Computed values

GGA-PBEsol gives the (100) facet of Ge5Sn in I-4m2 (H-terminated 8.2 Å slab) an electron affinity (EA) of 3.75 eV.
LDA predicts that a V_As× center in In3AsSb2 in Cm (biaxially strained by +2.25% in the (001) plane, supercell of 30 atoms, pure-element chemical potentials) (remark: doubtful: it includes the strain energy of another functional's geometry) has a defect formation energy of 2.48 eV.
HSE predicts that Au2P3 in C2/m has a calculated highest occupied to lowest unoccupied eigenvalue gap of 0.091 eV.
RPBE predicts that the (11-20) facet of ScVC2 in R-3m (9.2 Å thick layer) has a density of states within about 0.2 eV of the Fermi energy of 0.273 states/eV per atom.
LDA (VWN) gives ThScAs2 in P4/mmm (remark: doubtful) a density of states within about 0.4 eV of the Fermi energy of 0.505 states/eV per atom.
LDA predicts that YNi5 in P6/mmm has a density of states within about 0.4 eV of the Fermi energy of 1.050 states/eV per atom, a spin polarization near the Fermi level of -28.07 % and a largest atomic spin magnetic moment of 0.329 μB.
GGA-PBEsol predicts that the (100) facet of Hf3Ge2 in P4/mbm (10.7 Å thick layer) has a mean nearest-neighbour (NN) spacing of 2.688 Å, a slab thickness between the outermost nuclei of 9.229 Å and a shortest interatomic contact of 2.599 Å.
GGA-PBEsol predicts that the (111) facet of body-centered cubic Au (3.7 Å thick layer) has a density of states within about 0.2 eV of the Fermi energy of 0.406 states/eV per atom.
GGA-PBEsol predicts that alpha-quartz SiO2 in P3121 has a formation energy from the elements of -2.77 eV atom⁻¹. When it is measured, the formation enthalpy is -910.9 kJ/mol (low quartz (α-quartz), 298 K).
r²SCAN+D3(BJ) gives In2GaSe3 in P1 a unit-cell parameter a of 6.809 Å, a lattice parameter b of 6.810 Å, a lattice constant c of 8.618 Å, a mass density of 5.333 g/cm³, a mean nearest-neighbour (NN) spacing of 2.511 Å and a mean interlayer spacing ⟨d⟩ of 8.315 Å.
GGA-PBEsol gives the (110) facet of MnCoAlSi in F-43m (4.0 Å thick layer) (remark: doubtful) a workfunction of 4.86 eV.
PBE+D3(BJ) predicts that BiSb3SSe5 in Cm has an avg. distance from Se to its 2 NNs of 2.772 Å.
GGA-PBEsol gives the (11-20) facet of Co2PBr in P-6m2 (8.1 Å thick layer) (remark: doubtful: it includes the strain energy of another functional's geometry) a surface energy γ of 1.14 J m-2.
LDA gives a film, in (001) orientation, of MgCuAl2 (approximately 7 Å thick, with Tl on the outermost Al sites) (remark: doubtful) a density of states within about 0.2 eV of the Fermi energy of 0.425 states/eV per atom.
PET-OMat-S (machine-learned potential) predicts that MgZnO2 in P4/mmm has a volume per atom of 9.9 A^3/atom.
MACE-MPA-0 (machine-learned potential) predicts that InGaAlAs3 in Imm2 has a Debye characteristic temperature from elastic data of 268.5 K.
MACE-MPA-0 (machine-learned potential) gives Ga5AsSb4 in I-4 a lowest zone-centre optic mode frequency (negative when imaginary) of 68.29 cm-1.
rSCAN predicts that a sheet of BiSbSeTe2 in C2/m (2 layers) has an electron affinity (EA) of 4.46 eV.
vdW-DF-cx gives a vanadium dopant on a Zr site (site 1 of 2) in HfZr3O8 in Immm (1 out of 6) a total magnetic moment per cell of 1 μB and a largest atomic spin magnetic moment of 0.988 μB.
PET-OMAD-S (machine-learned potential) gives NbO2 in C2/m a volume per atom of 13.3 A^3/atom. As measured, NbO2 (I41/a) has a volume of 11.72 Å³/atom (diffraction).
GGA-PBE predicts that an atomically thin sheet of TaVMoO8 has a directionally averaged hole effective mass (harmonic mean) of 5.087 m_0 and a mixing energy relative to isostructural V2MoO8 and Ta2MoO8 sheets of 5.266 meV per atom.
LAK gives InAlO3 in R-3c a directionally averaged hole effective mass (harmonic mean) of 1.984 m_0.
GGA-PBEsol gives the (010) facet of Al2AsN in Cm (3.6 Å thick layer) a surface energy γ of 0.43 J m-2.
HSE06@PBE gives an atomically thin sheet of Al2SeS in P63mc (1L nanosheet) (remark: doubtful) an ionisation energy of 6.58 eV.